DFT results

AlB2-type MgB₂ in P6/mmm by vdW-DF2 -> V/N 9.8 A^3/atom; vs experimental value: volume = 9.68 Å³/atom (diffraction)
gray Se by PBE+D3 -> V/N 24.5 A^3/atom; vs experimental value: volume = 27.26 Å³/atom (diffraction)